## Hf3Se5S in P31m
PET-OMat-S+D3(BJ) (machine-learned potential) results
volume: 24 Å³ per atom

## layered hexagonal AlN in P63/mmc, (0001) surface, 14.6 Å film
HSE06@PBE results
ionization energy: 6.0 eV
expt.: AlN (P63mc): ionisation energy = 9.5 eV (air-exposed epitaxial film, unchanged after sputter and anneal, synchrotron ARUPS)

## CaZn2Ge2 in P4/nmm
GGA-PBEsol results
volume: 19 Å³ per atom
expt.: CaZn2Ge2 (I4/mmm): volume = 19.23 Å³/atom (diffraction)

## CsRbPdCl6 in F-43m
DFT-LDA results
shear modulus (Hill average): 11.42 GPa
Young's modulus (Hill average): 29.18 GPa
highest zone-centre vibration of the computed cell: 347.9 cm⁻¹
energy of mixing from Cs2PdCl6 and Rb2PdCl6 in the Fm-3m structure: 3.272 meV/atom
Poisson's ratio (Hill average): 0.277
longitudinal speed of sound in a polycrystal: 3.073 km/s

## YCu2Ge2 (1 0 0) in I4/mmm, 8.0 Å film
r2SCAN meta-GGA results
remark: doubtful: it includes the strain energy of another functional's geometry
surface energy: 1.5 J/m²

## SrCaTiMnO6 in Pmmm
SevenNet-l3i5+D3(BJ) (machine-learned potential) results
highest zone-centre vibration of the computed cell: 762.7 cm⁻¹

## Au3In (1 0 0) in Pmmn, 9.4 Å film
PET-OMAD-S (machine-learned potential) results
surface energy: 0.8 J/m²

## copper(II) sulfide in P42/mmc, Ag substitutional on Cu, 1 in 16
GGA-PBEsol results
substitution energy: 0.3 eV

## NbW2 (10-10) in P-3m1, 7.8 Å film
GGA-PBEsol results
surface energy: 3.7 J/m²

## bcc iron (1 1 0), 9.9 Å film
MEAM (force field) results
surface energy: 2.4 J/m²
expt.: Fe (δ, Im-3m): mean surface energy = 2.22 J/m² (high temperature, printed temperature unit doubtful)

## disilicon carbide (1 0 0) in Imm2, 8.1 Å film
GGA-PBE results
electron affinity: 5.0 eV

## spinel Y2CdSe4 in Fd-3m
GGA-PBE results
electron effective mass: 0.15 electron masses

## HgSnCO in R3m, neutral vacancy on the Hg sublattice, 64-atom cell
GGA-PBEsol results
remark: doubtful: the moment doesn't fit the electron count, so bands are partly filled on this k-mesh
net spin moment of the cell: 1.1 μB
largest spin moment on one atom: 0.819 μB

## boron phosphide in P63/mmc, nanosheet, 4 layers
HSE06 hybrid DFT results
ionization energy: 5.5 eV

## CrMnB8 in C2/m, (100) surface, 10.8 Å film
r2SCAN+rVV10 results
density of states within about 0.2 eV of the Fermi level: 0.158 states/eV per atom

## InGa5Al2P6Sb2 in Fmm2
DFT-LDA results
electron effective mass: 0.09 electron masses